Experimentally, AlN (P63mc) has a volume of 10.43 Å³/atom (diffraction). wurtzite aluminum nitride was studied in vdW-DF3-opt2, where its volume per atom equals 10.5 Å³ per atom.
As measured, MgH2 (P42/mnm) has a volume of 10.27 Å³/atom (diffraction). Within r2SCAN+D3, α-magnesium hydride [No. 136] is found to have a volume per atom of 9.8 Å³ per atom.
When SrCrO4 (P21/c) is measured, the volume is 14.26 Å³/atom (diffraction). Within vdW-DF2, monoclinic strontium chromate is found to have a volume per atom of 15.3 Å³ per atom.
Experimentally, Sb5O7I (P21/c) has a volume of 19.20 Å³/atom (diffraction). α-Sb5O7I was studied in r2SCAN+rVV10, where its volume per atom equals 19.0 Å³ per atom.
Within optB88-vdW, WTe2 [Pmn21] is found to have a volume per atom of 26.8 Å³ per atom.
As measured, Sb2S3 (Pnma) has a volume of 24.22 Å³/atom (128 K, diffraction). stibnite Sb2S3 [Pnma] was studied in MS2, where its volume per atom equals 25.1 Å³ per atom.
Within vdW-DF-cx, tetragonal barium tungstate is found to have a volume per atom of 16.6 Å³ per atom.
AlB2-type niobium diboride was studied in rVV10, where its volume per atom equals 9.4 Å³ per atom.
Experiment gives YNi (Pnma) a volume of 20.34 Å³/atom (diffraction). FeB-type YNi [No. 62] was studied in PBE0, where its volume per atom equals 19.9 Å³ per atom.
Experimentally, Pr2Te4O11 (C2/c) has a volume of 14.89 Å³/atom (diffraction). Within r2SCAN+D3, Pr2Te4O11 [No. 15] is found to have a volume per atom of 15.4 Å³ per atom.
Measurements on IrSe2 (Pnma) find a volume of 19.35 Å³/atom (diffraction). iridium diselenide (IrSe2) [No. 62] was studied in optB86b-vdW, where its volume per atom equals 19.9 Å³ per atom.
Measurements on ZrO2 (Fm-3m) find a volume of 11.34 Å³/atom (diffraction). cubic zirconium dioxide was studied in r²SCAN, where its volume per atom equals 11.0 Å³ per atom.
Experiment gives FeWO4 (P2/c) a volume of 11.66 Å³/atom (diffraction). ferberite (iron tungstate) was studied in PBE+U, where its volume per atom equals 11.7 Å³ per atom.
As measured, Na2Ga2GeS6 (Fdd2) has a volume of 23.31 Å³/atom (293 K, diffraction). Na2Ga2GeS6 [No. 43] was studied in vdW-DF2, where its volume per atom equals 25.4 Å³ per atom.
Experiment gives In2Te3 (F-43m) a volume of 35.18 Å³/atom (diffraction). Within BEEF-vdW, indium(III) telluride (In2Te3) [No. 44] is found to have a volume per atom of 39.0 Å³ per atom.
As measured, Sr2YNbO6 (P21/c) has a volume of 14.05 Å³/atom (293 K, diffraction). monoclinic double perovskite strontium yttrium niobate was studied in PBE+D3, where its volume per atom equals 14.1 Å³ per atom.
Experiment gives Li2BeF4 (R-3) a volume of 10.82 Å³/atom (diffraction). FLiBe (Li2BeF4) [No. 148] was studied in r2SCANh, where its volume per atom equals 10.6 Å³ per atom.
Measurements on Ba3Cr2O8 (R-3m) find a volume of 15.74 Å³/atom (diffraction). Within B3LYP, barium chromate(V) (Ba3Cr2O8) [No. 166] is found to have a volume per atom of 16.3 Å³ per atom.
Measurements on NaBrO3 (P213) find a volume of 15.09 Å³/atom (diffraction). Within r²SCAN, sodium bromate (NaBrO3) [No. 198] is found to have a volume per atom of 14.8 Å³ per atom.
In the lab, Gd(NO3)(OH)2 (P21) shows a volume of 10.11 Å³/atom (296 K, diffraction). Within B3LYP, Gd(NO3)(OH)2 [No. 4] is found to have a volume per atom of 10.7 Å³ per atom.
gamma titanium aluminide was studied in r2SCAN+D3, where its volume per atom equals 15.8 Å³ per atom.
Experimentally, Ba2TiGe2O8 (Cmm2) has a volume of 15.61 Å³/atom (diffraction). barium titanium germanate (Ba2TiGe2O8) [No. 35] was studied in revPBE+D3, where its volume per atom equals 16.1 Å³ per atom.
Experiment gives TlAgTe2 (I-4m2) a volume of 29.23 Å³/atom (diffraction). TlAgTe2 [No. 119] was studied in BLYP, where its volume per atom equals 34.4 Å³ per atom.
Experimentally, CaTiSiO5 (C2/c) has a volume of 11.43 Å³/atom (diffraction). sphene (calcium titanium silicate) [No. 15] was studied in r2SCAN+D3, where its volume per atom equals 11.4 Å³ per atom.